Calculated properties

* Pt2CuAg (space group P-3m1): PBEsol calculated band gap 0.0 eV
* Br₃Ir (space group C2/m, #12): HSE06 calculated band gap 2.8 eV
* BBr₄Na (space group I4̄2m, #121): r2SCAN+rVV10 calculated band gap 4.3 eV
* Rb2Te5 (space group C2/m): HSE06 calculated band gap 0.8 eV
* Li5Nb5W3O24 (space group R3): r2SCAN calculated band gap 2.9 eV
* rock salt BrTl: HSE06 calculated band gap 2.8 eV; vs measured: BrTl (CsCl type, Pm-3m): band gap 2.7 eV (approximate)
* Ge₂HNaO (space group P3̄m1, #164): HSE06 calculated band gap 1.2 eV
* BiNb₂O₈Y (space group C2, #5): G0W0 with spin-orbit coupling calculated band gap 4.0 eV
* Mn13ZnSi21P (space group C2): HSE06 calculated band gap 0.8 eV
* NaNbS₃ (space group Pna2₁, #33): r2SCAN+rVV10 calculated band gap 1.0 eV
* Au₃Sr₄ (space group I4̄3d, #220): r2SCAN calculated band gap 0.0 eV
* TlSbS2 (space group P21/m): HSE06 calculated band gap 1.4 eV; vs measured: TlSbS2 (P-1): band gap 1.67 eV (direct)
* K7Nb6SbO21 (space group R-3m): r2SCAN calculated band gap 2.2 eV
* Cs2NaBiBr6 (space group Fm-3m): r2SCAN+rVV10 calculated band gap 3.5 eV
* Ba2Cd3Sb4 (space group C222): r2SCAN calculated band gap 0.0 eV
* ordered Ge₀.₅Si₀.₅As (space group P6₃/mmc, #194): HSE06 calculated band gap 0.3 eV
* CsTaWO6 (space group Ima2): DD-r2SCANH with spin-orbit coupling calculated band gap 5.2 eV; vs measured: CsTaWO6 (alloy, Fd-3m): band gap 3.5 eV (diffuse reflectance)
* KZnBe3F9 (space group P-6c2): r2SCAN calculated band gap 7.0 eV
* B₄Ba₂Ir₂Rh₃ (space group Fmmm, #69): r2SCAN calculated band gap 0.0 eV
* double perovskite F₆K₂LiSc: HSE06 calculated band gap 9.5 eV
* ClSbTe (space group P3m1, #156): HSE06 calculated band gap 1.5 eV
* HfS₆Ti₂ (space group C2/m, #12): HSE06 calculated band gap 1.1 eV
* Ti2AgH2 (space group I4/mmm): PBE calculated band gap 0.0 eV
* HfS₂ (space group Fd3̄m, #227): HSE06 calculated band gap 1.4 eV; vs measured: HfS2 (C6): band gap 1.96 eV (indirect)